## monoclinic ordered Ta0.25Nb0.75Se2 in P2/m, monoclinic, -1.5% [100] uniaxial strain
PBE results
average DOS within approximately ±0.4 eV of the Fermi level: 0.648 states/eV per atom

## W3MoS7Te, sheet, +2.4% biaxial strain in its plane
PBE results
conduction-band effective mass: 0.34 m0

## orthorhombic MoAg in Cmmm, orthorhombic
revTPSS results
remark: doubtful: it includes the strain energy of another functional's geometry
enthalpy of formation: 0.49 eV/atom

## monoclinic GeSi2N4 in Pm, monoclinic, -1.2% (100) biaxial strain
LDA results
V/N: 10.7 Å^3/atom

## monoclinic SnPtS4 in C2/m, monoclinic, +3% (001) biaxial strain
optB88-vdW results
total energy per atom referenced to zero strain: 11.88 meV/atom
⟨σ_∥⟩ (tension positive): 2.744 GPa

## orthorhombic CdSnHg2S4 in Pmmm, orthorhombic
WC results
average DOS within approximately ±0.2 eV of the Fermi level: 0.184 states/eV per atom

## monoclinic AlB7N8 in Cm, monoclinic, under an applied pressure of 1 GPa
PET-OMAD-S+D3(BJ) (machine-learned potential) results
V/N: 9.3 Å^3/atom

## TiMo2ReS8 in P3m1, +3% biaxial strain in the (0001) plane
RPBE results
net magnetization: 0.01 μ_B/atom

## orthorhombic NaAlAsI in Fmmm, orthorhombic, -0.5% (010) biaxial strain
PBE results
d_max from Na to its first coordination shell: 3.500 Å
lattice strain perpendicular to the (010) planes: 0.223 %

## hexagonal MoCoGe in P-62m, hexagonal, constrained to the TiCoGe lattice
LDA results
net magnetization: 0.10 μ_B/atom

## rhombohedral ordered In0.5Ga1.5O3 in R-3, rhombohedral, R-3 ordering, 12% unlike pairs
SevenNet-l3i5 (machine-learned potential) results
V/N: 10.8 Å^3/atom

## orthorhombic ordered W0.5Mo0.5 in Cmmm, orthorhombic, +1% [001] uniaxial strain
MACE-MPA-0 (machine-learned potential) results
total energy per atom referenced to zero strain: 1.624 meV/atom
longitudinal stress in uniaxial tension (+) or compression (−): 3.267 GPa

## cubic CsSrI3 in Pm-3m, cubic
PBEsol results
remark: doubtful
hole eff. mass (directional harmonic avg.): 1.154 m0

## tetragonal NaMgSb in P4/nmm, tetragonal, -1.2% (001) biaxial strain
MS2 results
V/N: 26.4 Å^3/atom
measured: unstrained NaMgSb (P4/nmm): volume = 27.57 Å³/atom (diffraction)

## InS, two-dimensional crystal, under an in-plane biaxial strain of +0.75%
PBEsol results
average nearest-neighbor distance ⟨d_NN⟩: 2.524 Å
z_max − z_min of the atomic positions: 5.125 Å
minimum first-shell distance around In: 2.524 Å
d_max from In to its first coordination shell: 2.779 Å

## tetragonal K3Ta2NbO9 in P4/mmm, tetragonal, shear strain of +6.75% between the [100] and [001] directions
SevenNet-l3i5 (machine-learned potential) results
frequency of the lowest Γ-point optical mode (negative values denote imaginary frequencies): -176.2 1/cm